Calculations on Co2Cu7Sn3 (space group Imm2) with MACE-MPA-0 (machine-learned potential) yield a volume of 14 Å³/atom.
With DFT-PBEsol, we obtain for WTa3S6 (space group R3) a volume of 17 Å³/atom.
Calculations on Zn3Pb2S5 (space group R3m) (under 1.5 GPa) with DFT-HSE06 yield a volume of 24 Å³/atom.
With DFT-r2SCAN, we obtain for Ni9Fe2Si (space group P4/mmm) a volume of 11 Å³/atom.
Calculations on VSi4 (space group Im-3m) with mBEEF yield a volume of 15 Å³/atom.
Calculations on CrSb3Se6S2 (space group C2/m) with r2SCAN+rVV10 yield a volume of 25 Å³/atom.
With rMS-RPBEl, we obtain for wurtzite InAs (space group P63mc) a volume of 29 Å³/atom. In the lab, InAs (F-43m) shows a volume of 27.79 Å³/atom (diffraction).
Calculations on Rh2La2SiGeN2 (space group Imma) (under 2.5 GPa) with DFT-r2SCAN yield a volume of 17 Å³/atom.